DFT results

Compound, Symmetry, Case, measured, Functional, Remark, Volume per atom [Å³ per atom]
hexagonal CrTe, -, +2% equibiaxial strain in (0001), unstrained CrTe (P63/mmc): volume 21.31 Å³/atom (diffraction), DFT-PBE, not the ground state, 22.7
BaZrS2, R-3m, +1.5% uniaxial strain along [1-100], -, DFT-PBE, -, 23.6